Simulation summary

Task: estimate the OFR2 result for PbBi2S4 in Pnma.
Answer: aggregate shear modulus 25.2 GPa, Young's modulus (isotropic average) 63.7 GPa, polycrystalline Poisson's ratio ν 0.265, c11 56.6 GPa, c12 33.2 GPa and c13 19.1 GPa

Task: estimate the MS2 result for zinc blende GaAs in F-43m.
Answer: unit cell dimension a 5.657 Å
Experimentally, it has a = 5.65 Å (zincblende, 298 K).

Task: estimate the BEEF-vdW result for IrSi3 in P6_3mc.
Answer: atomic volume 15.9 Å3/atom
Experiment gives it a volume of 13.57 Å³/atom (diffraction).

Q: What does PET-MAD, harmonic, on a structure that the potential relaxed and DFT didn't give for 1T-TiSe2 in P-3m1 (remark: without LO-TO splitting)?
A: The maximum zone-center phonon frequency (no LO-TO splitting) is 321 1/cm.